Simulation summary

* Mg(SH)I (P63mc): r²SCAN+rVV10 electron density of states mass 0.99 m_e, effective density of conduction states at 300 K 2.5e+19 per cm³, distance to the next conduction band 0.24 eV, hole mass 1.6 m_e, hole density of states mass 3.4 m_e, effective density of valence states at 300 K 1.6e+20 per cm³
* UCuRbS4 (P-1, no. 2): HSE06 hybrid DFT computed band gap 1.44 eV
* Ti2Sc (Cmcm, no. 63): r2SCAN meta-GGA density 3.94 g/cm³
* FeSrSi (P4/nmm, no. 129): r²SCAN+rVV10 nearest neighbours (Fe–Si) 2.37 Å, nearest neighbours (Sr–Si) 3.18 Å
* Ga2Cu3Pd4 (P-3m1, no. 164): r2SCAN meta-GGA interband ε2 (3 eV) 7.1, interband ε2 (5 eV) 6.5
* LiAg2Ge (Fm-3m): r2SCAN meta-GGA volume 16.1 Å³/atom; vs lab value: volume 15.82 Å³/atom (diffraction)
* SnIrTa (F-43m, no. 216): r2SCAN meta-GGA computed least direct gap with spin-orbit coupling 1.88 eV; vs lab value: smallest direct gap 2.4 eV (powder, diffuse reflectance)
* Al5Ga3Ba2 (Ibam, no. 72): r2SCAN meta-GGA energy of formation -0.39 eV/atom
* TlMnCrI6 (P312): r²SCAN+U+rVV10 shifted to the HSE06 gap refractive index at long wavelengths 2.38, electronic permittivity 5.66, refractive index at 589 nm 2.55, birefringence at long wavelengths 0.008, birefringence at 589 nm 0.096, onset of direct absorption at 1 per μm 1.50 eV
* SnRbBrF2 (P21/m, no. 11): r²SCAN+rVV10 distance to the next valence band 0.00 eV
* AlAu6Hf (C2/m, no. 12): r2SCAN meta-GGA electrons per atom (filled shells, Hf 5d) 3.1, band centre from the Fermi level (filled shells, Hf 5d) -3.54 eV, electrons per atom (filled shells, Au 5d) 9.6, band centre from the Fermi level (filled shells, Au 5d) -5.23 eV, electrons per atom (filled shells, Al 3p) 2.6, band centre from the Fermi level (filled shells, Al 3p) -4.36 eV
* C8H8N6O3 (P-1, no. 2): r²SCAN+rVV10 electron mass (at 3° from a) 2.3 m_e, electron mass (at 7° from c) 4.8 m_e, electron mass (at 4° from the normal to the ac plane) 23 m_e